DFT results

Crystal	Space group	System	expt.	Functional	Result
ordered W<sub>0.5</sub>Mo<sub>0.5</sub>O<sub>3</sub>	No. 26	-	-	rVV10	bulk modulus K 65 GPa
altaite (PbTe)	-	-	band gap 0.19 eV (rock salt, 4 K, earlier experiment)	DFT-LDA	calculated bandgap 0.72 eV
Ge<sub>3</sub>HfO<sub>8</sub>	No. 71	ε_[010] = +0.75%, uniaxial	-	GGA-PBE	orientationally averaged effective hole mass (harmonic average) 1.643 m_e; ΔE vs. the undeformed cell 0.550 meV atom⁻¹; uniaxial normal stress (compression negative) 2.190 GPa
alpha-quartz SiO2	P3221	+1.6% biaxial strain in the (0001) plane	unstrained SiO2 (quartz, P3121): static permittivity 4.3 (293 K)	GGA-PBE	static dielectric constant κ 4.5